DFT results

According to r²SCAN+D3(BJ)-ATM, CuPd2In (space group No. 225) (with the lattice vectors of HfPd2In) has a computed band gap of 0.0 eV. According to r2SCAN, Mg2LaAgF8 (space group No. 139) (remark: doubtful) has a hole mass (harmonic mean over directions) of 6.843 m_e. According to r2SCAN, SrAgO2 (space group No. 123) has a volume of 15 Å³/atom. According to r2SCAN, ordered PbS0.5Se0.25Te0.25 (space group No. 119) has a formation energy of -0.6 eV/atom. At the WC level, SnGe2S6 (space group No. 15) (with the lattice vectors of SnGe2Se6) shows a computed band gap of 1.4 eV. According to PBEsol, Ir2NiPt2 (space group No. 166) has a bulk modulus of 305 GPa. According to optB88-vdW, Na2O (disodium oxide) (space group No. 62) has a volume of 13 Å³/atom. Experimentally, Na2O (Fm-3m) has a volume of 14.25 Å³/atom (diffraction). At the HSE06 level, Sr4As2HBr (space group No. 166) shows a computed smallest direct gap of 2.304 eV and a hole mass (harmonic mean over directions) of 0.798 m_e. At the r2SCAN level, CdN6 (space group No. 5) shows a mean electron effective mass of 0.79 m_e. At the r2SCAN level, Ti6Zn2AlIn3 (space group I4mm) (remark: without LO-TO splitting) shows a highest zone-center phonon frequency of 293 cm-1. According to Tersoff (force field), SC16 gallium(III) arsenide (space group No. 205) (uniaxial strain ∥ [001]: +3%) has a lowest optical phonon at the zone centre (negative if imaginary) of 71.42 cm⁻¹. At the PBEsol level, HgGa2S2Se2 (space group No. 5) ([100], [010] shear strain component = +1.5%) (remark: without LO-TO splitting) shows a highest zone-center phonon frequency of 340 cm-1. At the vdW-DF3-opt2 level, BaCu2O3 (space group Cmmm) shows a volume of 15 Å³/atom. According to HSE03, ordered Hf1.5Ti0.5CGe (space group No. 156) has a volume of 15 Å³/atom. At the PBEsol level, KTlLi3I5 (space group No. 8) shows a longitudinal speed of sound in a polycrystal of 2.328 km/s, a transverse speed of sound in a polycrystal of 1.243 km/s and an elastic Debye temperature of 129.0 K. At the r²SCAN0 level, Cu2AgAl3O6 (space group No. 12) shows a computed band gap of 4.3 eV.